Simulation summary

Compound & Space group & System & Method & Remark & Highest phonon wavenumber at q = 0 (without LO–TO splitting) [1/cm] & observed \\
\hline
SrCuYS3 & Cmcm & - & GGA-PBEsol & without LO-TO splitting & 304 & - \\
WMoO6 & R3m & +2% strain applied along the [0001] axis & r²SCAN & without LO-TO splitting & 1055 & - \\
RbKAuP & Ama2 & - & r²SCAN & without LO-TO splitting & 311 & - \\
SrHfPt2 & P4/mmm & - & HSE06 & without LO-TO splitting & 153 & - \\
CsTl2I3 & P-3m1 & on the lattice of CsK2I3 & PBEsol0 & without LO-TO splitting & 80 & - \\
In6WO12 & R-3 & - & r²SCAN & without LO-TO splitting & 819 & - \\
SnGe5C2 & Cmm2 & 4 GPa & PET-OMat-S (machine-learned potential) & without LO-TO splitting & 537 & - \\
La2S2Se & Immm & - & r²SCAN & without LO-TO splitting & 262 & - \\
WSe2 & P63mc & - & rVV10 & without LO-TO splitting & 290 & WSe2 (P63/mmc): highest zone-centre phonon = 310 cm⁻¹ (resonant Raman scattering) \\
TiIrAl & P-62m & - & GGA-PBEsol & without LO-TO splitting & 406 & - \\
RbMgSbCl6 & P312 & - & GGA-PBEsol & without LO-TO splitting & 294 & - \\
Hg3AsClI2 & Pm & - & PBEsol+SOC & without LO-TO splitting & 221 & - \\
Cs2Y2MgCdSe6 & Amm2 & using the Cs2Y2MgZnSe6 cell parameters & GGA-PBEsol & without LO-TO splitting & 337 & - \\
TaCo & Pm-3m & - & HSEsol & not the ground state; without LO-TO splitting & 213 & - \\
In4GaAs5 & I-4 & - & GGA-PBEsol & without LO-TO splitting & 240 & In0.8Ga0.2As (alloy, F-43m): highest zone-centre phonon = 250 cm⁻¹ (far-infrared reflectivity) \\
AlPOTeSe2 & P1 & - & GGA-PBEsol & without LO-TO splitting & 923 & - \\